Computed values

## InS (space group #194), isolated sheet, N = 2 layers
DFT (LDA) results
electron affinity: 4.97 eV

## wurtzite LiCl, (10-10) facet, 3.4 Å thick film
DFT (LDA) results
electron affinity: 1.93 eV

## rutile-type SiO2, (100) facet, 12.6 Å thick film
DFT-PBEsol results
electron affinity: 3.86 eV
lab value: SiO2 (amorphous): electron affinity 0.9 eV (300 K, approximate)

## In2CS (space group #160), (11-20) facet, 7.7 Å thick film
DFT-PBE results
electron affinity: 4.37 eV

## BiSbSe3, sheet
DFT-PBE results
electron affinity: 5.10 eV

## LaCuOSe (space group #129), (100) facet, 8.0 Å thick film
DFT-PBEsol results
electron affinity: 2.27 eV

## InSb3Se4Te2, isolated sheet
DFT-PBEsol results
remark: doubtful
electron affinity: 4.87 eV

## InScO3 (space group #12), (100) facet, 11.6 Å thick film
DFT-PBE results
electron affinity: 4.18 eV

## wurtzite AlN (space group P63mc), (10-10) surface, 8.1 Å film
DFT-PBEsol results
electron affinity: 3.13 eV
lab value: AlN (P63mc): electron affinity 1.9 eV

## MgCdI4 (space group #12), isolated sheet, N = 4 layers
PBE+D3(BJ) results
electron affinity: 3.96 eV

## In2GaAs3 (space group Cc), (010) surface, 6.3 Å film
DFT-PBEsol results
electron affinity: 4.72 eV

## sphalerite (ZnS), (110) facet, 17.1 Å thick film
DFT-PBEsol results
electron affinity: 3.78 eV
lab value: electron affinity 3.8 eV ((110) face, photoemission ionisation energy minus band gap)

## hexagonal diamond Si, (11-20) facet, slab thickness 11.5 Å, H-passivated
DFT-PBE results
electron affinity: 3.49 eV

## Sr2SeS (space group #123), (110) facet, 12.4 Å thick film
DFT (LDA) results
electron affinity: 1.90 eV

## Sn3SSe5 (space group R3), sheet, 1 layer
HSE06@PBE results
remark: doubtful
electron affinity: 5.08 eV

## LiBGeO4 (space group #82), (100) facet, 9.1 Å thick film
HSE06@PBE results
electron affinity: 3.49 eV

## Sr3CaCd4Br16, isolated sheet
DFT-PBE results
electron affinity: 4.17 eV

## ZnGeN2 (space group #14), (010) facet, 9.6 Å thick film
HSE06@PBE results
electron affinity: 3.92 eV

## Ga2NAs (space group #156), (11-20) facet, 5.4 Å thick film
DFT (LDA) results
electron affinity: 4.73 eV

## 3R-MoSSe, isolated sheet, 1 layer thick
PBE+D3(BJ) results
remark: doubtful
electron affinity: 4.35 eV

## Ga2AlAsSb2 (space group #156), (11-20) facet, 4.2 Å thick film
DFT-HSE06 results
electron affinity: 3.49 eV

## chalcopyrite AgAlSe2 (space group I-42d), (110) surface, 10.4 Å film
DFT (LDA) results
electron affinity: 4.41 eV

## GaAl4As5 (space group #44), (100) facet, 6.1 Å thick film
HSE06@PBE results
electron affinity: 4.79 eV

## Ga4P2AsSb (space group #8), (010) facet, 4.0 Å thick film
DFT (LDA) results
electron affinity: 3.86 eV

## Sn2SSe (space group #166), (11-20) facet, 8.4 Å thick film
DFT-r2SCAN results
electron affinity: 3.63 eV

## Zn2STe (space group #160), (11-20) facet, 8.1 Å thick film
revTPSS results
electron affinity: 3.43 eV

## BiSb3Te6, isolated sheet
DFT-PBEsol results
electron affinity: 4.34 eV

## In2SeS (space group P-3m1), sheet, 2 layers
PBE+D3(BJ) results
electron affinity: 4.50 eV

## KO3Br, (11-20)-oriented film, thickness ≈ 12 Å, Se substituted for the outermost O
DFT-r2SCAN results
electron affinity: 3.44 eV

## CaMg2Sb2 (space group P-3m1), (0001) surface, 15.2 Å film
DFT-PBE results
electron affinity: 2.76 eV

## InGaAlP3 (space group Imm2), (010) surface, 4.0 Å film
HSE06@PBE results
electron affinity: 3.51 eV

## Nb2AsP (space group #44), (010) facet, 3.4 Å thick film
PW91 results
electron affinity: 4.84 eV